monoclinic ordered Hf0.5Zr0.5N [C2/m, #12] was studied in DFT-PBE, where its atomic volume equals 11.9 Å^3/atom.
Within PET-OMAD-S (machine-learned potential), hexagonal Mg2ZnO3 [P-6m2, #187] (-0.5% equibiaxial strain in (0001)) is found to have an atomic volume of 11.1 Å^3/atom.
trigonal ordered Cd0.5Hg0.5Se [P3m1, #156] was studied in SevenNet-l3i5+D3(BJ) (machine-learned potential), where its atomic volume equals 29.2 Å^3/atom.
Within PBE+D3(BJ), trigonal Ga4TeSeS2 [P3m1, #156] is found to have an atomic volume of 24.3 Å^3/atom.
orthorhombic Sn2CTe6 [C222, #21] was studied in DFT-r2SCAN, where its atomic volume equals 43.8 Å^3/atom.
Within DFT (LDA), hexagonal Na5LiSe6 [P-62m, #189] (pressure: 4.5 GPa) is found to have an atomic volume of 20.8 Å^3/atom.
Within PBE+D3(BJ), orthorhombic ordered Sb2S1.5Se1.5 [Pmc21, #26] (uniaxial strain ε = +1.2% along [001]) is found to have an atomic volume of 24.8 Å^3/atom.
Within DFT-PBE, L12 Ni3Pt is found to have an atomic volume of 12.2 Å^3/atom.
hexagonal PbMgSe2 [P-6m2, #187] was studied in PBE+D3(BJ), where its atomic volume equals 32.7 Å^3/atom.
AlSbP2Br2 [P2/m] (at 4 GPa) was studied in DFT-PBEsol, where its atomic volume equals 21.5 Å^3/atom.
La4ZnAs4O [P-43m] (-1.5% biaxial strain in the (001) plane) was studied in DFT-PBEsol, where its atomic volume equals 24.0 Å^3/atom.
Within DFT-PBEsol, orthorhombic LaAgSe2 [P212121, #19] is found to have an atomic volume of 26.4 Å^3/atom.
trigonal SnO2 [P3121, #152] was studied in MACE-MPA-0+D3(BJ) (machine-learned potential), where its atomic volume equals 15.8 Å^3/atom. Experimentally, SnO2 (P42/mnm) has a volume of 11.92 Å³/atom (diffraction).
monoclinic GeSi8C3 [Cm, #8] (uniaxial strain ε = +1% along [001]) was studied in PET-MAD-S 1.6 (machine-learned potential), where its atomic volume equals 16.0 Å^3/atom.
Within DFT (LDA), orthorhombic ordered Ge0.375Si0.625 [Amm2, #38] (uniaxial strain ε = -1.6% along [010]) is found to have an atomic volume of 20.4 Å^3/atom.
BaMg2 [P63/mmc] was studied in DFT (LDA), where its atomic volume equals 30.9 Å^3/atom. When it is measured, the volume is 34.16 Å³/atom (diffraction).